* rutile iron(II) fluoride [P42/mnm, No. 136]: revPBE C33 130 GPa, C44 30.1 GPa, C66 62.3 GPa; vs experiment: C33 = 184 GPa (1.5 K)
* chalcopyrite copper gallium sulfide: vdW-DF2 C33 85.4 GPa, C44 42.0 GPa, C66 42.2 GPa